Calculated properties

CdMgAsO4F in C2/c, monoclinic was studied in SevenNet-l3i5 (machine-learned potential), where its formation enthalpy equals -1.90 eV/atom.
hexagonal lithium phosphide in P63/mmc, hexagonal was studied in PBEsol, where its cell volume per atom equals 14.3 Å³ per atom. Experimentally, it has a volume of 14.63 Å³/atom (167 K, diffraction).
Within PET-OMAD-S (machine-learned potential), In2BPSb2 in I-4m2, tetragonal (remark: without LO-TO splitting) is found to have a highest optical phonon frequency at Γ of 481 1/cm.
Within r2SCAN, HfTiSi2S8 in I-4m2, tetragonal (-2.25% strain applied along the [100] axis) is found to have a static dielectric constant κ of 17.6.
GaPOSe2S in P1, triclinic was studied in PBEsol, where its isotropic aggregate VP equals 3.485 km/s, its shear sound speed (polycrystalline) equals 2.104 km/s and its Debye temperature from elastic wave velocities equals 246.1 K.
Sc3Ru2Al in P4/mmm, tetragonal was studied in SG4 (remark: without LO-TO splitting), where its highest optical phonon frequency at Γ equals 328 1/cm.
Zr2Au2GaAl in P-6m2, hexagonal was studied in PBEsol, where its K0 equals 138 GPa.
Sr3CaS4 in Cmmm, orthorhombic was studied in AM05, where its formation enthalpy equals -2.08 eV/atom.
Within rev-vdW-DF2, Sn6As5P in Cm, monoclinic (remark: doubtful: it includes the strain energy of another functional's geometry) is found to have a formation enthalpy of -0.03 eV/atom.
Within PBEsol, RbK2LuBr6 in R3, rhombohedral is found to have a formation enthalpy of -1.92 eV/atom.
Within DD-r2SCANH, magnesium orthostannate (Mg2SnO4) in Pbam, orthorhombic is found to have a theoretical band gap of 6.29 eV.
V2CSn MAX phase was studied in PBEsol, where its formation enthalpy equals -0.44 eV/atom.